{"compound": "MgHfN2 (magnesium hafnium nitride)", "space_group": "R-3m, rhombohedral", "method": "PBEsol", "volume per atom [Å^3/atom]": 11.1}
{"compound": "RaSm50 intermetallic", "space_group": "I4/m, tetragonal", "system": "spin-restricted", "method": "r²SCAN", "volume per atom [Å^3/atom]": 34.2}
{"compound": "Ta2PbB2 (tantalum lead boride)", "space_group": "Pmmn, orthorhombic", "method": "r²SCAN", "volume per atom [Å^3/atom]": 15.5}
{"compound": "Mg3GeTe", "space_group": "R-3m, rhombohedral", "method": "r²SCAN+rVV10", "volume per atom [Å^3/atom]": 25.9}
{"compound": "Li5AuO4 (lithium gold oxide)", "space_group": "C2/m, monoclinic", "method": "PBE0", "volume per atom [Å^3/atom]": 10.1}
{"compound": "Ta2Ga5Al intermetallic", "space_group": "P-4m2, tetragonal", "method": "r²SCAN+rVV10", "volume per atom [Å^3/atom]": 15.4}
{"compound": "Y5SiTe4", "space_group": "I4/m, tetragonal", "method": "r²SCAN+rVV10", "volume per atom [Å^3/atom]": 28.3}
{"compound": "Fe3Co3Si2 (iron cobalt silicide)", "space_group": "Pn-3m, cubic", "method": "r²SCAN", "volume per atom [Å^3/atom]": 10.8}
{"compound": "Mn11Ta4O21 (manganese tantalum oxide)", "space_group": "P-3c1, trigonal", "method": "r²SCAN+U", "volume per atom [Å^3/atom]": 11.8}
{"compound": "RePt2 intermetallic", "space_group": "P-3m1, trigonal", "method": "r²SCAN", "volume per atom [Å^3/atom]": 15.0}
{"compound": "La3Mg3Ni2Al intermetallic", "space_group": "P-62m, hexagonal", "method": "PBEsol", "volume per atom [Å^3/atom]": 22.6}
{"compound": "Na2TaNbO6 (sodium tantalum niobium oxide)", "space_group": "R3, rhombohedral", "method": "r²SCAN", "volume per atom [Å^3/atom]": 12.8}
{"compound": "RbCuSc2Zr2F16", "space_group": "P-1, triclinic", "method": "HSE06", "volume per atom [Å^3/atom]": 13.0}
{"compound": "hexagonal tantalum diboride", "method": "r²SCAN", "volume per atom [Å^3/atom]": 9.1, "experiment": "volume = 8.93 Å³/atom (diffraction)"}
{"compound": "Mo7C6 (molybdenum carbide)", "space_group": "Imm2, orthorhombic", "method": "PBEsol", "volume per atom [Å^3/atom]": 10.6}
{"compound": "Zr3ON3", "space_group": "I-43m", "method": "r²SCAN", "volume per atom [Å^3/atom]": 13.8}
{"compound": "Cs3Lu2Cl9 (cesium lutetium chloride)", "space_group": "R-3c, rhombohedral", "method": "r²SCAN", "volume per atom [Å^3/atom]": 32.0}
{"compound": "In3Se4S", "space_group": "Cm, monoclinic", "method": "r²SCAN+rVV10", "volume per atom [Å^3/atom]": 26.9}
{"compound": "Ca9As2Se6", "space_group": "P-31m, trigonal", "method": "r²SCAN", "volume per atom [Å^3/atom]": 28.3}
{"compound": "AlNbO4", "space_group": "I41md", "method": "r²SCAN", "volume per atom [Å^3/atom]": 10.3}
{"compound": "ZnSc3GaAl2O10", "space_group": "Cm, monoclinic", "method": "r²SCAN", "volume per atom [Å^3/atom]": 10.7}
{"compound": "Cu5CdSi8O20(OH)4", "space_group": "P1, triclinic", "method": "r²SCAN+U+rVV10", "volume per atom [Å^3/atom]": 10.9}
{"compound": "CsBa20O20 (cesium barium oxide)", "space_group": "Fmmm, orthorhombic", "method": "r²SCAN+rVV10", "volume per atom [Å^3/atom]": 26.2}
{"compound": "YPd4Cu6Au2 intermetallic", "space_group": "Immm, orthorhombic", "method": "r²SCAN", "volume per atom [Å^3/atom]": 14.6}
{"compound": "Mo6ZnGa3N2", "space_group": "R32", "method": "r²SCAN", "volume per atom [Å^3/atom]": 13.1}
{"compound": "Bi2Hf35Sn11O96", "space_group": "P2", "method": "r²SCAN", "volume per atom [Å^3/atom]": 12.3}
{"compound": "Ni3Pt2 intermetallic", "space_group": "P-1, triclinic", "method": "r²SCAN", "volume per atom [Å^3/atom]": 12.7}
{"compound": "Ga3IrO6 (gallium iridium oxide)", "space_group": "P21/m, monoclinic", "method": "r²SCAN", "volume per atom [Å^3/atom]": 10.9}
{"compound": "Lu2Ni2I", "space_group": "P63/mmc", "method": "r²SCAN", "volume per atom [Å^3/atom]": 22.2}
{"compound": "Ca4ZnO5", "space_group": "I4", "method": "r²SCANh", "volume per atom [Å^3/atom]": 13.0}
{"compound": "Nb2Se (niobium selenide)", "space_group": "P4/nmm, tetragonal", "method": "r²SCAN", "volume per atom [Å^3/atom]": 19.6, "experiment": "Nb2Se (C2/m): volume = 18.51 Å³/atom (diffraction)"}
{"compound": "BaAgHgAlS4", "space_group": "I-4, tetragonal", "method": "HSE06", "volume per atom [Å^3/atom]": 24.1}